First-principles data

## RbFeTiO4 in Imm2
PBE+U results
largest local magnetic moment (spin contribution): 4.180 μ_B

## Li4TaCo3O8 in R-3m, under uniaxial strain of -4.5% in the [0001] direction
RPBE results
largest local magnetic moment (spin contribution): 2.680 μ_B

## Sr3FeN3 in P63/m, on the lattice of Ba3FeN3
GGA-PBEsol results
largest local magnetic moment (spin contribution): 1.608 μ_B

## cobalt blue (CoAl2O4), under uniaxial strain of -3.6% in the [110] direction
r²SCAN results
largest local magnetic moment (spin contribution): 2.516 μ_B
experiment: unstrained CoAl2O4 (spinel, Fd-3m): ordered moment = 1.9 μB (for Co, 3 K, neutron powder diffraction)

## ilmenite-type MnSnO3, external pressure of 12 GPa
PBE0 results
largest local magnetic moment (spin contribution): 4.550 μ_B

## RbFeF4 in P4/mmm
WC results
largest local magnetic moment (spin contribution): 4.022 μ_B

## Mo2Ni3Si in P63/mmc
GGA-PBE results
largest local magnetic moment (spin contribution): 0.000 μ_B

## MgNiTi2O6 in R3, external pressure of 2.5 GPa
vdW-DF-C09 results
largest local magnetic moment (spin contribution): 1.494 μ_B